Calculated properties

3R-GaSe, 2D slab, thickness of 2 layers by DFT (LDA) -> electron affinity (EA) 4.0 eV; vs lab value: GaSe (phase not stated): electron affinity = 3.35 eV
SrPtIn2 [Cmcm], (001) surface, film 7.9 angstroms in thickness by WC (remark: doubtful) -> DOS near E_F (about ±0.2 eV) 0.742 states/eV per atom
AgCuS [Cmcm], (100) surface, film 7.8 angstroms in thickness by vdW-DF-C09 -> theoretical bandgap energy 1.6 eV; vs lab value: bulk AgCuS (room-temperature orthorhombic (beta), Cmc21): band gap = 1.25 eV (powder, 300 K, diffuse reflectance)
RuNi [R-3m], platinum incorporated on the nickel sublattice, sublattice concentration 1/16 by DFT-PBE -> cell length a 2.625 Å, cell length c 12.71 Å, mean distance between the dopant and its 12 nearest neighbours 2.655 Å, relative change in volume per atom 1.138 %
K5Cl3Br2 [C2/m], (100) surface, film 13.3 angstroms in thickness by HSE06@PBE -> theoretical bandgap energy 5.1 eV
Al2O3 [Pnnm], (010) surface, film 19.4 angstroms in thickness by DFT (r2SCAN) -> electron affinity (EA) 4.1 eV; vs lab value: Al2O3 (phase not stated): electron affinity = 1.35 eV
CrFe2, (10-10) slab, approximately 10 Å thick, {211} in cubic notation by DFT-PBEsol -> work function φ 4.5 eV
Ag3Al4 [I4/mmm] by DFT (r2SCAN) -> cell length a 2.857 Å, cell length c 28.20 Å